When KCl (Fm-3m) is measured, the highest zone-centre phonon is 145.4 cm⁻¹. DFT-PBEsol gives rock salt potassium chloride (Fm-3m) (remark: without LO-TO splitting) a highest Γ-point phonon frequency of 138 1/cm.